Computed values

## TlHSnF₆ (space group P1)
DD-r2SCANH results
calculated electronic band gap: 7.8 eV

## potassium hafnium hydride (K₂HfH₆) (space group P-62m), +1.5% (0001) biaxial strain
r2SCAN results
calculated electronic band gap: 4.3 eV

## Cd₄HgS₃Te₂ (space group R3m), shear strain of +2.25% between the [11-20] and [1-100] directions
r2SCAN results
calculated electronic band gap: 0.0 eV

## barium copper sulfide (Ba₂Cu₃S₅) (space group Cmmm), +3% biaxial strain in (001), no Poisson relaxation
PBEsol+DMFT results
calculated electronic band gap: 0.0 eV

## lanthanum bismuth oxide (LaBiO₄) (space group C2/c)
TM results
calculated electronic band gap: 1.0 eV

## ottemannite (Sn2S3) (space group Pnma), +1% uniaxial strain along [010]
HSE06 results
calculated electronic band gap: 1.5 eV
lab value: unstrained Sn2S3 (Pnma): band gap = 1.1 eV (single crystal, XPS and inverse photoemission)

## sodium lithium tantalum sulfide (NaLiTa₂S₄) (space group P-3m1)
PBEsol results
calculated electronic band gap: 0.6 eV

## BaLaAgS3 (space group Cmcm), -1.5% uniaxial strain along [001]
DD-RSH-CAM results
calculated electronic band gap: 3.2 eV

## Ga₅As₃Sb₂ (space group Imm2)
HSE06 results
calculated electronic band gap: 0.7 eV
lab value: GaAs0.6Sb0.4 (alloy, F-43m): band gap = 0.95 eV (298 K, E0 transition; flash-evaporated films and bulk samples, optical measurement)

## CrCo2 (space group C2/m), on the lattice of CrRh2
HSE06 results
calculated electronic band gap: 0.0 eV

## Au₂CaSnSe₂Te₂ (space group C2)
HISS+SOC results
remark: doubtful: the cells may differ in a second way, such as a distortion that only some of them made, so their differences needn't come from the stated change
calculated electronic band gap: 2.1 eV

## HfZr₂SeS₅ (space group Cm)
GW (G0W0@HSE06) results
calculated electronic band gap: 1.9 eV

## sodium calcium lanthanum bromide (NaCaLaBr₆) (space group P3), -2.25% (11-20) biaxial strain
HSE06 results
calculated electronic band gap: 4.9 eV

## hexagonal Sb₂Te (space group P-3m1), -0.75% (10-10) biaxial strain
r2SCAN+D4 results
calculated electronic band gap: 0.0 eV

## silver zinc gallium selenide (AgZn₂GaSe₄) (space group I-42m), +2.4% strain along [110], no Poisson relaxation
PBEsol results
calculated electronic band gap: 0.6 eV

## tantalum molybdenum silicide (Ta₂MoSi) (space group P4₂/mmc)
LAK results
calculated electronic band gap: 0.0 eV

## MoTlOCl₄ (space group C2), +1.5% biaxial strain in (100), no Poisson relaxation
HSE06 results
calculated electronic band gap: 1.9 eV

## terbium ruthenium boride (TbRu₂B₂) (space group I4/mmm), -1.5% uniaxial strain parallel to [110]
HSE06 results
calculated electronic band gap: 0.0 eV

## SnSSe (space group I4₁md), +1.5% uniaxial strain parallel to [110]
HSE06 results
calculated electronic band gap: 1.4 eV
lab value: SnSSe (alloy, P-3m1): band gap = 1.59 eV (nanostructure, diffuse reflectance)

## Hf3ScTi4As4 (space group I4mm)
r2SCAN results
calculated electronic band gap: 0.0 eV

## BeCdGe₂As₄ (space group I-4), -2% uniaxial strain parallel to [001]
HSE06 results
calculated electronic band gap: 1.1 eV

## Zn₄AsPN₆ (space group Cm)
HSE06 results
calculated electronic band gap: 3.5 eV

## Bi₂STeCl₂ (space group P3m1)
HSE06+D3 results
calculated electronic band gap: 1.6 eV

## scandium cadmium oxide (Sc₂CdO₄) (space group R3m)
TM results
calculated electronic band gap: 2.2 eV

## Be6S5O (space group P31m), -0.8% biaxial strain in the (0001) plane
HSE06 results
calculated electronic band gap: 4.4 eV

## TiGe₃O₈ (space group C2/m), using the SnGe₃O₈ cell parameters
PBEsol results
calculated electronic band gap: 1.5 eV

## Mg₂Si₂P₂SbAs (space group P1)
HSE06 results
calculated electronic band gap: 1.6 eV

## cesium potassium gold arsenide (CsKAuAs) (space group Ama2)
HSEsol+SOC results
calculated electronic band gap: 1.6 eV

## HgCdSTe (space group P3m1)
LDA results
calculated electronic band gap: 0.0 eV

## SeS₂ (space group C2), +1.5% uniaxial strain parallel to [010]
r2SCAN+D3(BJ) results
calculated electronic band gap: 1.7 eV

## MoSiGe (space group P3212), at 6 GPa
HISS results
calculated electronic band gap: 0.6 eV

## PdNiSi2 (space group Pmc21)
HSE06 results
calculated electronic band gap: 0.0 eV